Relaxed structures from a DFT study of Fe on Ta's site in Ta3N5 (Cmcm)

They can include metastable forms and reference structures, such as a clean host or a free molecule. Learned potentials proposed many of the starting structures, and made any amorphous part.

A periodic cell (FeN50Ta29, charge +2, net moment 3 μB), relaxed in DD-RSH-CAM with forces of up to 0.38 eV/Å left:
80
Lattice="0 -10.2616 0 0 0 10.2984 -9.6807 -5.1308 0" pbc="T T T"
Ta -3.864 -11.63 0.63
Ta -9.676 -6.699 0.566
Ta -5.808 -6.501 0.626
N -5.797 -12.242 0.743
Ta -7.722 -11.677 0.656
N -0.002 -7.266 0.677
N -3.884 -7.12 0.739
Ta -1.951 -6.546 0.662
N -7.733 -7.118 0.797
N -1.945 -1.986 0.793
N -7.764 -9.803 1.21
N -3.873 -9.776 1.219
N -1.917 -4.67 1.208
N -5.814 -4.646 1.215
N -0.004 -10.013 1.914
N -7.702 -12.593 2.572
Ta -7.728 -8.291 2.577
Ta -3.879 -8.239 2.575
Fe -0.006 -8.086 2.561
N -5.795 -7.565 2.576
N -1.987 -7.443 2.573
Ta -1.967 -3.16 2.575
Ta -5.821 -3.108 2.574
N -0.001 -2.537 2.58
N -3.886 -2.44 2.573
N -0.003 -10.072 3.136
N -7.751 -9.807 3.941
N -3.863 -9.777 3.933
N -1.923 -4.673 3.941
N -5.816 -4.645 3.936
N -5.801 -12.246 4.403
N -7.727 -7.123 4.357
N -3.882 -7.122 4.409
N -1.951 -1.992 4.359
Ta -7.727 -11.679 4.505
Ta -3.863 -11.632 4.521
N -0.003 -7.287 4.471
Ta -9.676 -6.685 4.548
Ta -5.811 -6.499 4.528
Ta -1.951 -6.548 4.499
Ta -7.728 -8.915 5.758
Ta -3.9 -8.889 5.753
Ta -5.781 -3.76 5.755
Ta -1.959 -3.783 5.755
N -5.832 -8.287 5.936
N -9.677 -8.209 5.871
N -3.846 -3.159 5.931
N -7.704 -13.411 5.963
Ta -0.001 -8.684 5.977
N -1.97 -8.278 5.962
N -9.678 -5.51 6.175
N -7.735 -10.735 6.364
N -3.859 -10.736 6.357
N -5.813 -5.606 6.362
N -1.958 -5.603 6.366
N -5.739 -12.892 7.728
Ta -7.575 -12.203 7.731
Ta -3.8 -12.226 7.723
N -7.814 -7.759 7.721
N -3.932 -7.772 7.73
N 0 -7.744 7.731
Ta -5.856 -7.104 7.724
Ta -2.088 -7.068 7.729
Ta -9.668 -6.978 7.712
N -1.859 -2.626 7.722
N -7.707 -10.732 9.077
N -3.851 -10.736 9.09
N -5.812 -5.605 9.09
N -1.974 -5.6 9.078
N -9.677 -5.517 9.24
N -7.707 -13.412 9.495
Ta -0.006 -8.686 9.47
N -5.837 -8.287 9.519
N -1.97 -8.283 9.496
N -3.844 -3.157 9.523
N -9.677 -8.215 9.565
Ta -7.724 -8.917 9.693
Ta -3.905 -8.889 9.694
Ta -5.781 -3.76 9.691
Ta -1.965 -3.784 9.691

A periodic cell (FeN50Ta29, charge +1), relaxed in DD-RSH-CAM with forces of up to 0.12 eV/Å left:
80
Lattice="0 -10.2616 0 0 0 10.2984 -9.6807 -5.1308 0" pbc="T T T"
Ta -3.877 -11.648 0.637
N -0.001 -7.165 0.647
Ta -9.678 -6.749 0.622
Ta -5.796 -6.519 0.635
N -5.793 -12.272 0.745
Ta -7.749 -11.681 0.687
N -3.889 -7.149 0.74
Ta -1.925 -6.549 0.692
N -7.726 -7.146 0.787
N -1.952 -2.006 0.786
N -7.774 -9.803 1.221
N -3.87 -9.795 1.241
N -5.82 -4.663 1.238
N -1.911 -4.668 1.219
N -0.004 -9.879 1.293
N -0.005 -9.483 2.457
N -7.681 -12.544 2.598
Ta -7.712 -8.287 2.583
Ta -3.865 -8.244 2.592
Fe -0.005 -7.685 2.63
N -5.793 -7.581 2.584
N -2.01 -7.392 2.599
Ta -1.982 -3.155 2.586
Ta -5.833 -3.11 2.59
N -3.887 -2.454 2.583
N -0.001 -2.483 2.566
N -3.867 -9.784 3.941
N -5.817 -4.651 3.944
N -7.749 -9.807 3.954
N -1.925 -4.673 3.956
N -5.788 -12.265 4.43
N -7.726 -7.105 4.35
N -3.895 -7.142 4.436
N -1.949 -1.972 4.354
Ta -7.735 -11.694 4.516
Ta -3.868 -11.633 4.543
Ta -1.942 -6.562 4.506
Ta -5.805 -6.501 4.548
N -0.002 -7.232 4.577
Ta -9.675 -6.754 4.624
Ta -7.703 -8.943 5.776
Ta -3.893 -8.895 5.772
Ta -5.791 -3.768 5.773
Ta -1.984 -3.809 5.779
N -5.827 -8.298 5.942
N -9.675 -8.249 5.857
N -3.852 -3.172 5.937
N -7.7 -13.426 5.969
Ta -0.003 -8.681 6.029
N -1.976 -8.293 5.969
N -9.678 -5.517 6.138
N -3.865 -10.752 6.37
N -7.7 -10.744 6.396
N -5.803 -5.621 6.375
N -1.992 -5.612 6.397
N -5.755 -12.929 7.743
Ta -3.81 -12.248 7.742
N -7.788 -7.784 7.725
N -3.917 -7.812 7.745
Ta -5.845 -7.123 7.744
N -1.884 -2.65 7.718
Ta -7.608 -12.243 7.761
N -0.002 -7.78 7.768
Ta -2.053 -7.108 7.756
Ta -9.667 -7.024 7.788
N -7.672 -10.756 9.093
N -3.855 -10.755 9.102
N -5.813 -5.623 9.102
N -2.005 -5.625 9.094
N -9.671 -5.604 9.152
N -7.726 -13.441 9.522
N -9.679 -8.282 9.517
N -5.825 -8.309 9.528
N -1.952 -8.311 9.525
N -3.853 -3.18 9.529
Ta -7.72 -8.938 9.684
Ta -3.891 -8.901 9.713
Ta -0.006 -8.788 9.663
Ta -5.795 -3.772 9.713
Ta -1.969 -3.808 9.686

A periodic cell (FeN50Ta29, charge +1, net moment 4 μB), relaxed in DD-RSH-CAM with forces of up to 0.34 eV/Å left:
80
Lattice="0 -10.2616 0 0 0 10.2984 -9.6807 -5.1308 0" pbc="T T T"
Ta -3.876 -11.637 0.636
Ta -9.678 -6.713 0.614
Ta -5.797 -6.509 0.637
N -5.794 -12.26 0.747
Ta -7.735 -11.661 0.662
N -3.888 -7.134 0.741
N -0.001 -7.108 0.735
Ta -1.939 -6.53 0.667
N -7.727 -7.149 0.775
N -1.953 -2.012 0.772
N -7.726 -9.794 1.209
N -3.865 -9.786 1.239
N -5.82 -4.655 1.236
N -1.956 -4.66 1.207
N -0.003 -9.923 1.324
N -0.001 -2.569 2.541
N -7.679 -12.557 2.6
Ta -7.712 -8.293 2.569
Ta -3.871 -8.236 2.591
Fe -0.004 -7.932 2.634
N -5.789 -7.56 2.581
N -2.012 -7.408 2.599
Ta -1.985 -3.162 2.571
Ta -5.828 -3.104 2.59
N -3.892 -2.436 2.58
N -0.005 -9.858 2.656
N -3.858 -9.769 3.947
N -7.723 -9.799 3.95
N -1.95 -4.665 3.95
N -5.823 -4.637 3.95
N -7.729 -7.1 4.333
N -1.949 -1.968 4.338
N -5.792 -12.242 4.426
N -3.891 -7.119 4.431
Ta -7.715 -11.667 4.538
Ta -3.862 -11.619 4.537
N -0.004 -7.24 4.517
Ta -9.676 -6.69 4.53
Ta -5.812 -6.487 4.543
Ta -1.963 -6.534 4.532
Ta -7.72 -8.923 5.773
Ta -3.889 -8.883 5.78
N -9.676 -8.209 5.824
Ta -5.794 -3.756 5.782
Ta -1.967 -3.789 5.774
N -5.824 -8.285 5.937
N -3.854 -3.156 5.933
N -7.707 -13.399 5.963
Ta -0.002 -8.682 6.04
N -1.968 -8.263 5.964
N -9.679 -5.493 6.08
N -7.743 -10.729 6.401
N -3.863 -10.739 6.371
N -5.808 -5.609 6.376
N -1.95 -5.596 6.402
N -5.776 -12.922 7.748
Ta -3.827 -12.247 7.736
N -7.777 -7.786 7.712
Ta -5.828 -7.12 7.738
N -1.895 -2.651 7.707
Ta -7.648 -12.244 7.781
N -3.896 -7.799 7.751
N -0.001 -7.807 7.792
Ta -9.667 -7.053 7.751
Ta -2.014 -7.108 7.777
N -7.706 -10.743 9.089
N -3.857 -10.747 9.099
N -9.67 -5.599 9.086
N -5.817 -5.615 9.099
N -1.973 -5.611 9.09
N -9.678 -8.257 9.495
N -5.815 -8.301 9.521
N -3.863 -3.171 9.523
N -7.749 -13.433 9.551
N -1.928 -8.303 9.554
Ta -7.711 -8.913 9.68
Ta -3.878 -8.897 9.712
Ta -5.806 -3.767 9.711
Ta -1.975 -3.782 9.681
Ta -0.005 -8.887 9.807

A periodic cell (FeN50Ta29, net moment 3 μB), relaxed in DD-RSH-CAM with forces of up to 0.20 eV/Å left:
80
Lattice="0 -10.2616 0 0 0 10.2984 -9.6807 -5.1308 0" pbc="T T T"
Ta -3.855 -11.633 0.617
Ta -9.676 -6.478 0.631
Ta -5.817 -6.501 0.615
Ta -1.974 -6.504 0.647
Ta -7.703 -11.646 0.654
N -5.798 -12.241 0.763
N -7.744 -7.106 0.768
N -3.883 -7.112 0.771
N -0.008 -7.076 0.765
N -1.934 -1.969 0.763
N -9.675 -14.89 1.182
N -7.716 -9.777 1.22
N -3.87 -9.78 1.215
N -5.821 -4.649 1.213
N -1.981 -4.638 1.218
N -7.752 -12.671 2.571
Ta -7.757 -8.251 2.571
Ta -3.888 -8.266 2.573
Fe -0.004 -8.329 2.57
N -5.805 -7.585 2.572
N -1.917 -7.515 2.57
Ta -5.833 -3.132 2.572
Ta -1.957 -3.114 2.572
N -3.882 -2.431 2.571
N -0.006 -2.433 2.573
N -7.705 -9.778 3.927
N -3.866 -9.781 3.932
N -5.815 -4.649 3.933
N -1.98 -4.639 3.927
N -9.673 -14.893 3.96
N -5.799 -12.243 4.38
N -7.746 -7.107 4.376
N -3.886 -7.113 4.373
N -0.009 -7.073 4.381
N -1.937 -1.97 4.379
Ta -7.708 -11.645 4.495
Ta -3.859 -11.632 4.533
Ta -5.82 -6.501 4.534
Ta -1.972 -6.504 4.497
Ta 0.001 -1.348 4.519
Ta -7.745 -8.898 5.754
Ta -3.865 -8.891 5.773
Ta 0 -8.923 5.763
Ta -5.813 -3.759 5.771
Ta -1.93 -3.763 5.757
N -7.743 -13.408 5.907
N -9.674 -8.284 5.905
N -5.803 -8.284 5.915
N -1.931 -8.278 5.911
N -3.868 -3.152 5.917
N -7.78 -10.749 6.351
N -3.87 -10.741 6.366
N -5.81 -5.612 6.365
N -1.892 -5.613 6.352
N -0.002 -0.492 6.377
N -5.807 -12.956 7.723
N -9.672 -12.948 7.723
Ta -7.747 -12.271 7.722
Ta -3.853 -12.279 7.724
N -7.734 -7.83 7.723
N -3.861 -7.822 7.723
Ta -9.663 -7.161 7.723
Ta -5.796 -7.148 7.724
Ta -1.9 -7.143 7.723
N -1.93 -2.696 7.723
N -7.779 -10.75 9.09
N -3.864 -10.741 9.077
N -9.675 -5.623 9.069
N -5.804 -5.611 9.079
N -1.889 -5.613 9.087
N -7.742 -13.406 9.539
N -9.674 -8.285 9.54
N -5.804 -8.284 9.532
N -1.933 -8.276 9.535
N -3.868 -3.153 9.53
Ta -7.749 -8.9 9.685
Ta -3.869 -8.891 9.666
Ta -0.001 -8.917 9.672
Ta -5.814 -3.757 9.669
Ta -1.93 -3.762 9.685

A periodic cell (FeN50Ta29, charge -1, net moment 4 μB), relaxed in DD-RSH-CAM with forces of up to 0.14 eV/Å left:
80
Lattice="0 -10.2616 0 0 0 10.2984 -9.6807 -5.1308 0" pbc="T T T"
Ta -3.858 -11.628 0.618
Ta -9.677 -6.48 0.609
Ta -5.814 -6.497 0.619
N -5.794 -12.246 0.749
Ta -7.741 -11.663 0.66
N -3.888 -7.118 0.742
Ta -1.937 -6.533 0.66
N -7.747 -7.107 0.764
N -0.003 -7.111 0.781
N -1.932 -1.972 0.766
N -9.674 -14.899 1.192
N -7.741 -9.783 1.216
N -3.874 -9.78 1.214
N -1.948 -4.651 1.216
N -5.812 -4.648 1.213
N -7.687 -12.655 2.571
Fe -0.005 -8.334 2.572
Ta -7.759 -8.244 2.571
Ta -3.878 -8.249 2.574
N -5.816 -7.543 2.571
N -2.002 -7.524 2.572
Ta -5.82 -3.117 2.573
Ta -1.945 -3.116 2.571
N -3.866 -2.419 2.57
N -0.002 -2.447 2.573
N -7.728 -9.783 3.927
N -3.871 -9.781 3.935
N -5.807 -4.65 3.936
N -1.946 -4.652 3.928
N -9.673 -14.899 3.954
N -5.793 -12.247 4.397
N -7.749 -7.108 4.378
N -3.89 -7.118 4.403
N -0.002 -7.11 4.364
N -1.935 -1.974 4.377
Ta -7.738 -11.661 4.486
Ta -3.861 -11.629 4.532
Ta -5.818 -6.5 4.529
Ta -1.941 -6.533 4.484
Ta -0.001 -1.352 4.539
Ta -9.679 -14.012 5.74
Ta -7.746 -8.908 5.752
Ta -3.874 -8.883 5.769
Ta -5.807 -3.754 5.767
Ta -1.933 -3.777 5.752
N -7.738 -13.405 5.906
N -9.676 -8.28 5.907
N -5.812 -8.29 5.922
N -1.935 -8.274 5.908
N -3.861 -3.162 5.922
N -7.76 -10.747 6.357
N -3.861 -10.742 6.364
N -5.822 -5.61 6.364
N -1.916 -5.615 6.358
N 0.001 -0.479 6.367
N -5.802 -12.952 7.724
N -9.674 -12.938 7.722
Ta -7.737 -12.263 7.722
Ta -3.845 -12.277 7.724
N -7.745 -7.819 7.723
N -3.868 -7.822 7.724
Ta -9.666 -7.137 7.723
Ta -5.809 -7.144 7.723
Ta -1.912 -7.134 7.722
N -1.924 -2.686 7.723
N -7.754 -10.746 9.08
N -3.857 -10.743 9.077
N -9.676 -5.608 9.078
N -5.815 -5.611 9.076
N -1.916 -5.612 9.079
N -7.738 -13.404 9.538
N -9.678 -8.281 9.539
N -5.812 -8.289 9.525
N -1.936 -8.273 9.537
N -3.864 -3.16 9.526
Ta -7.751 -8.907 9.687
Ta -3.876 -8.884 9.674
Ta 0 -8.876 9.701
Ta -5.81 -3.757 9.676
Ta -1.934 -3.776 9.687

A periodic cell (FeN50Ta29, charge -2, net moment 5 μB), relaxed in DD-RSH-CAM with forces of up to 0.18 eV/Å left:
80
Lattice="0 -10.2616 0 0 0 10.2984 -9.6807 -5.1308 0" pbc="T T T"
Ta -3.865 -11.633 0.614
Ta -9.677 -6.481 0.613
Ta -5.807 -6.503 0.619
Ta -7.768 -11.659 0.657
N -3.887 -7.123 0.746
N 0 -7.069 0.708
Ta -1.905 -6.531 0.656
N -5.794 -12.252 0.752
N -7.745 -7.109 0.762
N -1.935 -1.974 0.764
N -7.749 -9.78 1.22
N -3.872 -9.783 1.217
N -0.003 -9.787 1.178
N -5.812 -4.652 1.216
N -1.939 -4.65 1.218
N -7.703 -12.651 2.571
Fe -0.012 -8.321 2.572
Ta -7.759 -8.245 2.572
Ta -3.869 -8.24 2.572
N -5.815 -7.547 2.571
N -1.986 -7.522 2.572
Ta -5.829 -3.106 2.571
Ta -1.945 -3.116 2.57
N -3.866 -2.424 2.571
N -0.001 -2.437 2.572
N -7.742 -9.78 3.927
N -3.871 -9.783 3.93
N -5.807 -4.652 3.93
N -1.935 -4.649 3.928
N 0.001 -9.787 3.968
N -5.794 -12.252 4.39
N -7.745 -7.108 4.379
N -3.889 -7.123 4.396
N -0.001 -7.068 4.433
N -1.936 -1.974 4.378
Ta -7.77 -11.66 4.492
Ta -3.867 -11.633 4.534
Ta -9.68 -6.482 4.537
Ta -5.809 -6.502 4.53
Ta -1.907 -6.529 4.491
Ta 0.001 -8.894 5.731
Ta -7.747 -8.909 5.756
Ta -3.873 -8.883 5.759
Ta -5.808 -3.754 5.759
Ta -1.933 -3.78 5.757
N -7.736 -13.411 5.909
N -9.677 -8.298 5.918
N -5.81 -8.286 5.92
N -1.936 -8.28 5.912
N -3.863 -3.155 5.918
N -7.729 -10.741 6.365
N -3.867 -10.74 6.366
N -5.811 -5.609 6.365
N -1.952 -5.61 6.366
N 0 -0.481 6.382
N -5.799 -12.959 7.722
N -9.675 -12.911 7.722
Ta -7.735 -12.26 7.723
Ta -3.849 -12.274 7.724
N -7.739 -7.818 7.724
N -3.872 -7.83 7.724
Ta -9.666 -7.145 7.724
Ta -5.802 -7.144 7.724
Ta -1.914 -7.13 7.723
N -1.932 -2.686 7.723
N -7.721 -10.743 9.076
N -3.864 -10.741 9.075
N -9.674 -5.613 9.063
N -5.807 -5.61 9.077
N -1.947 -5.611 9.077
N -7.737 -13.412 9.535
N -9.678 -8.301 9.526
N -5.811 -8.287 9.527
N -1.937 -8.281 9.533
N -3.864 -3.156 9.528
Ta -7.75 -8.909 9.686
Ta -3.876 -8.883 9.682
Ta -0.002 -8.892 9.71
Ta -5.81 -3.754 9.682
Ta -1.935 -3.779 9.684

A periodic cell (FeN50Ta29, charge -3, net moment 4 μB), relaxed in DD-RSH-CAM with forces of up to 0.24 eV/Å left:
80
Lattice="0 -10.2616 0 0 0 10.2984 -9.6807 -5.1308 0" pbc="T T T"
N -9.679 -12.155 0.643
Ta -3.861 -11.631 0.609
Ta -9.677 -6.496 0.603
Ta -5.809 -6.5 0.615
N -5.778 -12.257 0.731
Ta -7.774 -11.666 0.668
N -3.902 -7.13 0.722
Ta -1.895 -6.539 0.67
N -7.742 -7.117 0.758
N -1.935 -1.979 0.763
N -9.677 -14.946 1.142
N -7.747 -9.78 1.221
N -3.869 -9.78 1.218
N -5.816 -4.648 1.218
N -1.941 -4.648 1.219
N -7.638 -12.564 2.571
Fe -0.001 -8.323 2.571
Ta -7.764 -8.245 2.573
Ta -3.881 -8.218 2.571
N -9.68 -7.581 2.574
N -5.821 -7.534 2.572
N -2.052 -7.428 2.571
Ta -5.811 -3.083 2.57
Ta -1.937 -3.116 2.572
N -3.856 -2.414 2.571
N -7.743 -9.78 3.928
N -3.868 -9.779 3.927
N -5.813 -4.647 3.927
N -1.937 -4.649 3.93
N 0.001 -9.814 3.999
N -5.776 -12.258 4.41
N -7.744 -7.114 4.384
N -3.906 -7.131 4.42
N -1.935 -1.978 4.381
Ta -7.776 -11.669 4.479
Ta -3.862 -11.628 4.54
N 0 -7.027 4.494
Ta -5.813 -6.497 4.534
Ta -1.898 -6.539 4.476
Ta -9.679 -6.491 4.551
Ta -0.001 -8.906 5.721
Ta -7.745 -8.92 5.757
Ta -3.876 -8.88 5.758
Ta -5.807 -3.753 5.756
Ta -1.938 -3.792 5.76
N -7.734 -13.418 5.906
N -9.678 -8.318 5.927
N -5.814 -8.289 5.927
N -1.94 -8.287 5.909
N -3.862 -3.158 5.923
N -7.701 -10.743 6.369
N -3.864 -10.742 6.369
N -9.679 -5.622 6.4
N -5.814 -5.611 6.369
N -1.981 -5.612 6.37
N -5.8 -12.964 7.721
N -9.676 -12.894 7.719
Ta -7.739 -12.261 7.722
Ta -3.849 -12.278 7.725
N -7.739 -7.821 7.725
N -3.875 -7.836 7.723
Ta -9.668 -7.156 7.727
Ta -5.805 -7.149 7.725
Ta -1.91 -7.132 7.722
N -1.937 -2.688 7.723
N -7.694 -10.745 9.07
N -3.86 -10.741 9.075
N -9.678 -5.621 9.051
N -5.81 -5.61 9.076
N -1.975 -5.614 9.069
N -7.734 -13.418 9.536
N -9.68 -8.324 9.519
N -5.816 -8.291 9.52
N -1.941 -8.286 9.535
N -3.861 -3.16 9.522
Ta -7.748 -8.921 9.685
Ta -3.88 -8.878 9.683
Ta -0.002 -8.897 9.719
Ta -5.808 -3.751 9.684
Ta -1.94 -3.795 9.684

A periodic cell (FeN50Ta29, charge -4, net moment 3 μB), relaxed in DD-RSH-CAM with forces of up to 0.12 eV/Å left:
80
Lattice="0 -10.2616 0 0 0 10.2984 -9.6807 -5.1308 0" pbc="T T T"
N -9.673 -12.157 0.65
Ta -3.857 -11.627 0.609
Ta -9.678 -6.5 0.608
Ta -5.812 -6.507 0.616
N -5.78 -12.261 0.726
Ta -7.767 -11.662 0.666
N -3.896 -7.129 0.727
Ta -1.891 -6.543 0.667
N -7.743 -7.117 0.757
N -1.941 -1.982 0.756
N -9.675 -14.945 1.155
N -7.746 -9.774 1.22
N -3.87 -9.778 1.218
N -5.815 -4.65 1.218
N -1.937 -4.646 1.221
N -7.638 -12.554 2.57
Fe 0 -8.316 2.582
Ta -7.769 -8.239 2.572
Ta -3.882 -8.211 2.57
N -5.813 -7.529 2.571
N -2.042 -7.424 2.571
Ta -5.806 -3.084 2.573
Ta -1.938 -3.113 2.572
N -0.005 -2.452 2.572
N -3.866 -2.412 2.572
N -7.749 -9.775 3.926
N -3.876 -9.779 3.926
N -5.822 -4.65 3.928
N -1.94 -4.647 3.928
N -0.005 -9.816 3.996
N -5.779 -12.259 4.418
N -7.742 -7.113 4.386
N -3.898 -7.129 4.415
N -1.94 -1.981 4.39
N -9.676 -12.16 4.488
Ta -7.768 -11.666 4.473
Ta -3.857 -11.626 4.536
Ta -5.815 -6.504 4.531
Ta -1.896 -6.541 4.476
Ta -9.679 -6.499 4.55
Ta -0.01 -8.907 5.724
Ta -7.742 -8.914 5.761
Ta -3.881 -8.875 5.76
Ta -5.815 -3.752 5.758
Ta -1.937 -3.788 5.76
N -7.736 -13.417 5.904
N -5.815 -8.29 5.916
N -1.935 -8.285 5.899
N -3.868 -3.162 5.926
N -0.003 -3.19 5.924
N -7.699 -10.74 6.37
N -3.855 -10.74 6.367
N -9.675 -5.625 6.401
N -5.802 -5.615 6.367
N -1.975 -5.613 6.372
N -5.804 -12.967 7.722
N -9.674 -12.897 7.723
Ta -7.747 -12.261 7.72
Ta -3.851 -12.285 7.72
N -7.74 -7.823 7.724
N -3.868 -7.841 7.724
Ta -9.665 -7.163 7.726
Ta -5.801 -7.154 7.723
Ta -1.914 -7.134 7.722
N -1.941 -2.692 7.719
N -7.691 -10.741 9.07
N -3.861 -10.742 9.074
N -5.811 -5.615 9.074
N -1.977 -5.612 9.07
N -0.002 -0.497 9.051
N -7.737 -13.42 9.537
N -5.813 -8.288 9.531
N -1.932 -8.285 9.549
N -3.867 -3.164 9.514
N -0.003 -3.19 9.522
Ta -7.747 -8.909 9.677
Ta -3.883 -8.874 9.675
Ta -0.006 -8.907 9.724
Ta -1.936 -3.787 9.685
Ta -5.81 -3.75 9.685

A periodic cell (FeN50Ta29, charge +5), relaxed in DD-RSH-CAM with forces of up to 0.16 eV/Å left:
80
Lattice="0 -10.2616 0 0 0 10.2984 -9.6807 -5.1308 0" pbc="T T T"
Ta -9.679 -6.787 0.519
Ta -3.873 -11.637 0.629
Ta -5.805 -6.503 0.627
N -5.801 -12.266 0.742
Ta -7.732 -11.691 0.668
N -0.002 -7.297 0.692
N -3.884 -7.144 0.739
Ta -1.944 -6.565 0.669
N -7.729 -7.111 0.797
N -1.953 -1.981 0.794
N -7.753 -9.807 1.206
N -3.871 -9.783 1.225
N -5.833 -4.653 1.221
N -1.933 -4.674 1.206
N -9.668 -14.959 2
Fe -9.679 -13.037 2.566
N -7.722 -12.596 2.572
Ta -7.723 -8.291 2.566
Ta -3.87 -8.256 2.569
N -5.79 -7.567 2.579
N -1.97 -7.449 2.571
Ta -1.96 -3.162 2.567
Ta -5.823 -3.12 2.568
N -0.004 -2.484 2.573
N -3.892 -2.435 2.578
N -9.651 -14.958 3.129
N -7.754 -9.799 3.941
N -3.839 -9.782 3.93
N -1.918 -4.674 3.941
N -5.795 -4.646 3.932
N -7.726 -7.119 4.349
N -5.805 -12.255 4.398
N -0.003 -7.294 4.442
N -3.885 -7.14 4.414
N -1.959 -1.99 4.359
Ta -7.729 -11.68 4.468
Ta -3.879 -11.641 4.501
Ta -1.948 -6.556 4.465
Ta -5.805 -6.499 4.508
Ta 0 -1.655 4.609
Ta -7.703 -8.931 5.771
Ta -3.895 -8.889 5.783
Ta -5.785 -3.762 5.779
Ta -1.982 -3.801 5.772
N -7.707 -13.411 5.946
N -5.829 -8.288 5.934
N -9.677 -8.236 5.876
N -3.848 -3.155 5.934
Ta -0.006 -8.693 5.978
N -1.965 -8.287 5.954
N -9.679 -5.522 6.166
N -7.724 -10.746 6.366
N -3.883 -10.744 6.359
N -5.832 -5.612 6.36
N -1.976 -5.617 6.365
N -5.741 -12.916 7.721
Ta -7.582 -12.204 7.729
Ta -3.8 -12.23 7.738
N -7.821 -7.762 7.722
N -3.932 -7.798 7.721
N 0.001 -7.752 7.721
Ta -5.87 -7.103 7.739
Ta -2.086 -7.069 7.728
Ta -9.672 -6.954 7.72
N -1.853 -2.632 7.719
N -7.711 -10.742 9.079
N -3.842 -10.738 9.09
N -5.801 -5.612 9.091
N -1.973 -5.609 9.08
N -0.001 -0.397 9.263
N -7.711 -13.411 9.492
Ta -0.003 -8.699 9.461
N -5.827 -8.289 9.516
N -1.963 -8.275 9.497
N -3.85 -3.154 9.52
N -9.678 -8.241 9.559
Ta -7.701 -8.929 9.683
Ta -3.892 -8.883 9.69
Ta -5.79 -3.753 9.691
Ta -1.985 -3.8 9.685

A periodic cell (FeN50Ta29, charge +5, net moment 4 μB), relaxed in DD-RSH-CAM with forces of up to 0.25 eV/Å left:
80
Lattice="0 -10.2616 0 0 0 10.2984 -9.6807 -5.1308 0" pbc="T T T"
Ta -9.677 -6.803 0.527
Ta -7.713 -11.663 0.637
Ta -3.875 -11.638 0.627
Ta -5.801 -6.5 0.623
Ta -1.962 -6.531 0.635
N -0.004 -7.267 0.684
N -5.811 -12.251 0.757
N -7.725 -7.1 0.8
N -3.872 -7.128 0.762
N -1.955 -1.973 0.795
N -7.739 -9.796 1.198
N -3.877 -9.783 1.222
N -1.941 -4.662 1.198
N -5.827 -4.649 1.219
N -9.677 -15.06 2.004
N -7.767 -12.6 2.573
Ta -7.721 -8.293 2.567
Ta -3.892 -8.266 2.568
Fe -0.003 -7.847 2.572
N -5.782 -7.601 2.577
N -1.912 -7.436 2.572
Ta -1.969 -3.164 2.569
Ta -5.814 -3.128 2.569
N -3.9 -2.458 2.575
N -0.004 -2.518 2.573
N -9.663 -15.059 3.139
N -7.729 -9.792 3.949
N -3.834 -9.78 3.927
N -1.934 -4.662 3.949
N -5.806 -4.645 3.931
N -7.724 -7.104 4.346
N -5.814 -12.245 4.382
N -3.873 -7.128 4.385
N -1.959 -1.981 4.356
Ta -7.715 -11.657 4.51
Ta -3.878 -11.636 4.504
N -0.005 -7.265 4.459
Ta -5.801 -6.498 4.517
Ta -1.962 -6.526 4.508
Ta -9.679 -6.802 4.608
Ta -7.692 -8.92 5.773
Ta -3.888 -8.893 5.772
Ta -5.79 -3.764 5.771
Ta -1.99 -3.786 5.777
N -7.716 -13.413 5.945
N -5.816 -8.28 5.924
N -9.675 -8.249 5.883
N -3.859 -3.15 5.925
Ta -0.002 -8.716 5.989
N -1.958 -8.286 5.952
N 0 -0.406 6.174
N -7.726 -10.741 6.369
N -3.889 -10.742 6.354
N -5.819 -5.61 6.358
N -1.98 -5.611 6.368
N -9.679 -12.904 7.723
N -5.748 -12.912 7.722
Ta -7.584 -12.213 7.727
Ta -3.81 -12.221 7.73
N -7.81 -7.757 7.722
N -3.925 -7.797 7.721
Ta -5.855 -7.097 7.729
Ta -2.084 -7.08 7.728
Ta -9.67 -6.965 7.721
N -1.862 -2.629 7.718
N -7.715 -10.739 9.077
N -3.846 -10.736 9.089
N -5.797 -5.61 9.09
N -1.976 -5.605 9.075
N 0 -0.407 9.263
N -7.719 -13.417 9.499
Ta -0.002 -8.718 9.456
N -5.818 -8.283 9.522
N -1.958 -8.279 9.501
N -3.861 -3.147 9.526
N -9.679 -8.252 9.557
Ta -7.693 -8.919 9.673
Ta -3.89 -8.889 9.689
Ta -5.794 -3.76 9.685
Ta -1.993 -3.786 9.675
